Simulation summary

With r2SCAN meta-GGA, we obtain for CuGa2AsTe2 (I-4m2, tetragonal) a lattice thermal conductivity in its best direction at 300 K by the Boltzmann equation in r2SCAN of 15.23 W/(m K) and a rise in the lattice thermal conductivity in r2SCAN at 300 K with one isotope of each element of 2.93 %.
Calculations on La4CoSn8 (Pmm2, orthorhombic) with r2SCAN meta-GGA yield a net magnetic moment of 0.00 μB per atom.
Calculations on the cubic sodium tetraselenoantimonate(110) surface (I-43m, cubic) with r2SCAN meta-GGA yield a surface energy of 0.23 J/m².
Calculations on Ca2Cu(PO4)2 (C2/m) with r2SCAN+U yield a theoretical band gap of 2.49 eV.
With r2SCAN meta-GGA, we obtain for Na2Zn2O3 (P21/c, monoclinic) a lattice thermal conductivity in its best direction at 300 K by the Boltzmann equation in r2SCAN of 2.60 W/(m K).
Calculations on CaGa2O4 (P21/m) with HSE06 hybrid DFT yield a theoretical band gap of 5.18 eV.
Calculations on RbBaMnO4 (Pnma) with r2SCAN+U yield a bulk modulus of 54 GPa.
With r2SCAN+D4, we obtain for the α-antimony tritelluride(0001) surface a surface energy of 0.13 J/m².
With r2SCAN+U, we obtain for MgFeGe2O6 (C2/c, monoclinic) (temperature: 300) a share of the heat-carrying phonons' scattering that is by four-phonon collisions at 300 K by the Boltzmann equation in r2SCAN+U of 4.4 % and a free path beyond which half of the heat is carried at 300 K by the Boltzmann equation in r2SCAN+U of 57.1 nm.
With r2SCAN meta-GGA, we obtain for the ordered FeGa0.25Al0.75(101) surface (I4/mmm, tetragonal) a surface energy of 1.68 J/m².
With r2SCAN meta-GGA, we obtain for TmCuIn2 (I4/mmm, tetragonal) a formation energy of -0.43 eV per atom.
With DFT (PBEsol), we obtain for Y4SbSe3 (I4/mmm, tetragonal) a net magnetic moment of 0.00 μB per atom.
Calculations on ZnSc2S4 (Fd-3m) with HSE06 hybrid DFT yield a theoretical least direct gap of 1.59 eV, a density of 3.24 g/cm³ and an energy above competing phases of 0 meV/atom. In the lab, ZnSc2S4 (Fd-3m) shows a band gap of 2.1 eV (powder, 300 K, optical).
With r2SCANh, we obtain for N-Nb2O5 (C2/m) a volume of 14.0 Å³ per atom. Experimentally, Nb2O5 (C2/c) has a volume of 11.91 Å³/atom (diffraction).
Calculations on GeO (P212121) with r2SCAN's bands fitted to HSE06's (with spin-orbit coupling) yield a band gap of the bands used, in HSE06 with spin-orbit coupling of 1.67 eV.
Calculations on corundum-type indium sulphide with r2SCAN meta-GGA yield a volume of 22.3 Å³ per atom. Experiment gives it a volume of 21.83 Å³/atom (diffraction).
With r2SCAN meta-GGA, we obtain for KPtAg (Imma, orthorhombic) a net magnetic moment of 0.00 μB per atom.
With r2SCAN+U, we obtain for tetragonal PbVO3 a lowest optical vibration of 131 cm⁻¹.
With r2SCAN+rVV10, we obtain for RuIn3 (P42/mnm, tetragonal) a net magnetic moment of 0.00 μB per atom.
With HSE06 hybrid DFT, we obtain for Zn2AlO2N (Cmc21, orthorhombic) a theoretical band gap of 3.34 eV.
Calculations on Zn2SnSiAs4 (I-4) with HSE06 hybrid DFT yield a theoretical band gap of 1.37 eV.
With r2SCAN meta-GGA, we obtain for the HfRe(110) surface (Pm-3m, cubic) a work function of 4.59 eV.
Calculations on Ga2TeS2 (I41md, tetragonal) with HSE06 hybrid DFT yield a theoretical least direct gap of 3.17 eV.
Calculations on IrTe6Br3 (R-3c, rhombohedral) with HSE06+D3 yield a formation energy of -0.31 eV per atom.